At the SevenNet-l3i5 (machine-learned potential) level, V2In3 (C2/m) (remark: doubtful: it relaxed to a cell whose proportions differ from the given one's by over 8%) shows a volume per atom of 19.4 Å^3/atom. At the HSE06+D3(BJ) level, TiPt2S2Se4 (P3m1) (-1.5% biaxial strain in the (0001) plane) shows a volume per atom of 19.0 Å^3/atom. According to vdW-DF2, GeSi$_4$C$_4$Sn (I-4, No. 82) has a volume per atom of 14.0 Å^3/atom. At the DFT (r2SCAN) level, Ag4Si (Cmmm) shows a volume per atom of 17.8 Å^3/atom. According to hybrid DFT (HSE06), stannite copper manganese tin sulfide (I-42m, No. 121) (+0.5% biaxial strain parallel to (110)) has a volume per atom of 20.9 Å^3/atom. At the DFT (PBEsol) level, zinc telluride (P4$_2$/mnm, No. 136) shows a volume per atom of 29.3 Å^3/atom. Experimentally, ZnTe (F-43m) has a volume of 28.08 Å³/atom (diffraction). According to DFT-LDA, RbCO$_3$ (R-3c, No. 167) (-3.6% biaxial strain parallel to (11-20)) has a volume per atom of 17.1 Å^3/atom. Measurements on unstrained RbCO3 (P21/c) find a volume of 15.37 Å³/atom (diffraction). At the DFT (r2SCAN) level, AgBS2 (I-42d) shows a volume per atom of 16.1 Å^3/atom.